According to r2SCAN meta-GGA, wulfenite (PbMoO4) (I41/a) has a bulk modulus B of 76 GPa. When it is measured, the bulk modulus is 72 GPa.
According to diffusion Monte Carlo on cohesion (with LDA's fixed nodes), LiCa2C3H (P4/mbm) has an atomisation energy per atom calculated with diffusion QMC of 4.66 eV/atom.
According to HSE06 hybrid DFT, Er2OS2 (P21/c) has a formation energy of -2.86 eV/atom.
According to r²SCAN+DMFT at 600 K, paramagnetic, MgVO3 (Cmcm) (double counting: following, kelvin: 600) has an Eg (DMFT, paramagnetic) of 1.8 eV, a maximum persistent local moment μ_loc (one Cartesian component, paramagnetic DMFT) of 1.01 μ_B and a largest equal-time local moment ⟨m_z²⟩^(1/2) from dynamical mean-field theory (DMFT) of 1.57 μ_B.
At the AFQMC on the volume (with the RPA's size correction) level, ordered InAs0.25P0.75 (I-42m) shows a volume from auxiliary-field quantum Monte Carlo of 25.95 Å^3/atom, a relative AFQMC correction to the equilibrium volume of -1.7 % and a bulk modulus K calculated with AFQMC of 77.3 GPa.
According to the RPA on the bulk modulus (on r²SCAN's orbitals), C40 TaSi2 (P6422) has a B_RPA of 193 GPa. When it is measured, the bulk modulus is 192.5 GPa (295 K, resonant ultrasound spectroscopy).
According to r2SCAN meta-GGA, Li2CaSiO4(0 0 1) surface (I-42m) has an IP of 5.09 eV.
At the r2SCAN meta-GGA level, Ba2Nb5O9 (P4/mmm) shows a shear modulus of elasticity of 116 GPa and an elastic modulus of 289 GPa.